Computed values

ZrTiC2 (P4/mmm) was studied in r2SCAN, where its lattice parameter a equals 3.217 angstrom, its lattice parameter c equals 4.529 angstrom, its theoretical density equals 5.780 g/cm³ and its average nearest-neighbour interatomic distance equals 2.264 angstrom.

BaHSI (P63mc) was studied in r2SCAN, where its lattice parameter a equals 5.262 angstrom, its lattice parameter c equals 11.39 angstrom, its theoretical density equals 3.615 g/cm³ and its average nearest-neighbour interatomic distance equals 2.305 angstrom.

Cd1 Ti2 (Fmmm, #69) was studied in r2SCAN, where its lattice parameter a equals 4.008 angstrom, its cell parameter along the b axis equals 4.031 angstrom, its lattice parameter c equals 13.49 angstrom, its theoretical density equals 6.342 g/cm³, its average nearest-neighbour interatomic distance equals 2.818 angstrom and its mean separation ⟨d⟩ between cadmium and its 12 closest neighbors equals 3.030 angstrom.

Cl4 K2 Te1 (I4/mmm, #139) was studied in HSE06, where its lattice parameter a equals 7.417 angstrom, its lattice parameter c equals 8.333 angstrom, its theoretical density equals 2.518 g/cm³ and its average nearest-neighbour interatomic distance equals 2.810 angstrom.

Within r2SCAN, Au3 Pd1 (Fmmm, #69) is found to have a lattice parameter a of 5.817 angstrom, a cell parameter along the b axis of 5.772 angstrom, a lattice parameter c of 8.012 angstrom, a theoretical density of 17.22 g/cm³, an average nearest-neighbour interatomic distance of 2.865 angstrom and a mean separation ⟨d⟩ between gold and its 12 closest neighbors of 2.876 angstrom.

Ge1 O1 Ti2 (R3m, #160) was studied in r2SCAN, where its lattice parameter a equals 2.869 angstrom, its lattice parameter c equals 21.40 angstrom, its theoretical density equals 6.019 g/cm³ and its average nearest-neighbour interatomic distance equals 2.303 angstrom.

When Cu2ZnSiS4 (Pmn21) is measured, a = 7.437, b = 6.4, c = 6.139 Å (296 K, diffraction, on the paper's own axes). When unstrained Cu2ZnSiS4 (orthorhombic, Pmn21) is measured, the density is 3.964 g/cm³ (calculated from X-ray cell). Within r2SCAN, wurtz-stannite Cu₂ZnSiS₄ (+1.5% (001) biaxial strain) is found to have a lattice parameter a of 7.422 angstrom, a cell parameter along the b axis of 6.506 angstrom, a lattice parameter c of 6.065 angstrom, a theoretical density of 3.955 g/cm³, an average nearest-neighbour interatomic distance of 2.210 angstrom and a d_min(Cu–first shell) of 2.285 angstrom.

Within PBEsol, InCu2Bi (Pm) (at 8 GPa) is found to have a lattice parameter a of 3.707 angstrom, a cell parameter along the b axis of 3.898 angstrom, a lattice parameter c of 5.150 angstrom, a theoretical density of 10.79 g/cm³, an average nearest-neighbour interatomic distance of 2.563 angstrom and an average Cu-site bond length (9 nearest neighbors) of 2.694 angstrom.

Within r2SCAN, Al1 Ga2 P1 Sb2 (P3m1, #156) (-0.75% uniaxial strain parallel to [11̄00]) is found to have a lattice parameter a of 4.171 angstrom, a lattice parameter c of 10.32 angstrom, a theoretical density of 4.688 g/cm³, an average nearest-neighbour interatomic distance of 2.504 angstrom, a d_min(P–first shell) of 2.359 angstrom and a distance from phosphorus to the furthest atom in its first coordination sphere of 2.514 angstrom.

Ga1 Na1 O4 Zn2 (I4̄2m, #121) (+2% (110) biaxial strain) was studied in r2SCAN, where its lattice parameter a equals 4.829 angstrom, its lattice parameter c equals 8.552 angstrom, its theoretical density equals 4.791 g/cm³, its average nearest-neighbour interatomic distance equals 1.939 angstrom, its d_min(Zn–first shell) equals 1.990 angstrom and its distance from zinc to the furthest atom in its first coordination sphere equals 2.004 angstrom.

Within PBEsol, Br1 Cl1 Na2 (Cmmm, #65) is found to have a lattice parameter a of 10.54 angstrom, a cell parameter along the b axis of 11.03 angstrom, a lattice parameter c of 4.613 angstrom, a theoretical density of 2.000 g/cm³ and an average nearest-neighbour interatomic distance of 2.710 angstrom.

In the lab, Nb2CSb (P63/mmc) shows a = 3.329, c = 13.21 Å (powder, X-ray diffraction). Nb₂CSb MAX phase was studied in r2SCAN, where its lattice parameter a equals 3.381 angstrom, its lattice parameter c equals 12.89 angstrom, its theoretical density equals 8.318 g/cm³ and its average nearest-neighbour interatomic distance equals 2.400 angstrom.